Simulation summary

Within DFT-r2SCAN, monoclinic In4(P2S6)3 (P21/c) is found to have a V/N of 24 Å³/atom. When In4(P2S6)3 (P21/c) is measured, the volume is 22.39 Å³/atom (diffraction).
monoclinic V6O13 (C2/m) was studied in r2SCAN+rVV10, where its unit-cell parameter a equals 11.843 Å, its unit cell dimension b equals 3.650 Å, its unit-cell edge length c equals 10.094 Å and its β equals 100.75 deg. In experiments on it, a = 11.922, b = 3.68, c = 10.138 Å (on the paper's own axes).
BaZnOS (Cmcm) (on the r2SCAN structure) was studied in LC-ωPBE, where its calculated minimum direct band gap equals 8.81 eV.
Within r2SCAN+rVV10, trigonal SrBi2O6 (P-31m) is found to have an E_f of -1.5 eV/atom.
Within BLYP, rock salt RbI (Fm-3m) is found to have a static dielectric constant of 6. In experiments on RbI (Fm-3m), the static permittivity is 5 (at 2 MHz).
Within BLYP, B2 HfCo (Pm-3m) is found to have a V/N of 16 Å³/atom. In the lab, it shows a volume of 15.84 Å³/atom (diffraction).
Within BEEF-vdW, trigonal EuZn2P2 (P-3m1) is found to have an E_f of -0.7 eV/atom.
cubic NaI (Fm-3m) was studied in RPBE, where its G (polycrystalline average) equals 7.07 GPa, its aggregate Young's modulus equals 17.8 GPa, its orientation-averaged Poisson's ratio equals 0.259, its elastic stiffness coefficient c11 equals 22.1 GPa, its elastic stiffness coefficient c12 equals 7.4 GPa and its elastic stiffness coefficient c13 equals 7.4 GPa. In experiments on NaI (Fm-3m), the shear modulus is 8.59 GPa, the Young's modulus is 22 GPa, the Poisson's ratio is 0.28, the C11 is 29.31 GPa (single crystal, 293 K, ultrasonic) and the C12 is 9.12 GPa (300 K).
Within r2SCAN+D3, chalcopyrite CdSiAs2 is found to have a static dielectric constant of 14.
chalcopyrite CuInS2 was studied in r2SCAN+D3 (remark: the highest polar mode's), where its ωTO(Γ) equals 326 cm⁻¹.
Within revTPSS, orthorhombic CsPbI2Br (Pnma) is found to have a unit-cell parameter a of 9.054 Å, a unit cell dimension b of 11.747 Å and a unit-cell edge length c of 8.717 Å.
monoclinic NbS2Cl2 (C2/m) was studied in vdW-DF3-opt2, where its unit-cell parameter a equals 6.226 Å, its unit cell dimension b equals 11.101 Å, its unit-cell edge length c equals 6.597 Å and its β equals 110.76 deg. In the lab, NbS2Cl2 (C2/m) shows a = 6.278, b = 11.091, c = 6.693 Å (crystal structure determination, on the paper's own axes).
Within DFT-HSE06, tetragonal Ni3P (I-4) is found to have a G (polycrystalline average) of 74.5 GPa, an aggregate Young's modulus of 199 GPa, an orientation-averaged Poisson's ratio of 0.335, an elastic stiffness coefficient c11 of 286 GPa, an elastic stiffness coefficient c12 of 171 GPa and an elastic stiffness coefficient c13 of 148 GPa.
Within r2SCANh, monoclinic Cs2SnP2Se6 (P21/c) is found to have a calculated bandgap energy of 2.9 eV. In experiments on it, the band gap is 2.06 eV (monoclinic).
NaVSi2O6 pyroxene was studied in r2SCAN+D4 (remark: in its own antiferromagnetic order), where its magnetization M equals 0.0 μ_B/atom.
Within rev-vdW-DF2, monoclinic K2Si2O5 (Cc) is found to have a calculated minimum direct band gap of 4.35 eV.